Computed values

r²SCAN+SOC gives Sc$_3$IrRuTl (I4/mmm, tetragonal) an average DOS within approximately ±0.4 eV of the Fermi level of 0.335 states/eV per atom and a ΔH$_{mix}$ relative to Sc$_3$Ru$_2$Tl (P4/mmm) and Sc$_3$Ir$_2$Tl (P4/mmm) of -25.16 meV per atom.

r²SCAN+D3(BJ)-ATM predicts that CaAgAuIn (F$\bar{4}$3m, cubic) has an average DOS within approximately ±0.4 eV of the Fermi level of 0.372 states/eV per atom and a ΔH$_{mix}$ relative to CaAg$_2$In (Fm$\bar{3}$m) and CaAu$_2$In (Fm$\bar{3}$m) of -9.968 meV per atom.

PBEsol gives Cu$_4$Ni$_2$Sn$_3$Sb$_3$ (R32, rhombohedral) (+3% biaxial strain in the (11-20) plane) an average DOS within approximately ±0.4 eV of the Fermi level of 0.415 states/eV per atom and an average of the two in-plane principal stresses (tension taken as positive) of 3.865 GPa.

r²SCAN-L gives ordered Cr$_4$Al$_{0.5}$In$_{0.5}$ (P$\bar{1}$, triclinic) (remark: not the ground state; doubtful) an average DOS within approximately ±0.4 eV of the Fermi level of 0.725 states/eV per atom and a ΔH$_{mix}$ relative to Cr$_4$Al (I4/m) and Cr$_4$In (I4/m) of 17.27 meV per atom.

LDA gives Nb$_2$Cr$_3$Mo (R$\bar{3}$m, rhombohedral) an average DOS within approximately ±0.4 eV of the Fermi level of 1.157 states/eV per atom and a ΔH$_{mix}$ relative to NbCr$_2$ (Fd$\bar{3}$m) and NbMo$_2$ (Fd$\bar{3}$m) of 27.71 meV per atom.

r2SCAN gives Nb$_5$Re (P4/mmm, tetragonal) an average DOS within approximately ±0.4 eV of the Fermi level of 0.885 states/eV per atom and a frequency of the highest optical mode at Γ in the computed cell of 245.4 1/cm.

SOGGA predicts that AlRh$_6$Si$_4$ (P$\bar{6}$m2, hexagonal) has an average DOS within approximately ±0.4 eV of the Fermi level of 0.388 states/eV per atom.

As measured, MnB2 (P6/mmm) has an ordered moment of 2.6 μB (for Mn, by neutron diffraction). optB88-vdW gives MnB$_2$ (Cmmm, orthorhombic) (remark: not the ground state) an average DOS within approximately ±0.4 eV of the Fermi level of 0.449 states/eV per atom, a near-E$_F$ spin polarization of 2.17 % and a largest single-site spin moment (m$_{max}$) of 1.901 μ_B.

HSE06 predicts that Al$_6$GaN$_3$As$_4$ (R3m, rhombohedral) has an average DOS within approximately ±0.4 eV of the Fermi level of 0.038 states/eV per atom.

SCAN predicts that Ta2MoWN4 (Amm2) has an average DOS within approximately ±0.4 eV of the Fermi level of 0.381 states/eV per atom.

mTASK predicts that Hf$_2$SnSTe$_3$Se$_2$ (P1, triclinic) has an average DOS within approximately ±0.4 eV of the Fermi level of 0.128 states/eV per atom.

HSE06 gives Sc$_3$TiGa$_2$Co$_6$ (Immm, orthorhombic) an average DOS within approximately ±0.4 eV of the Fermi level of 0.394 states/eV per atom.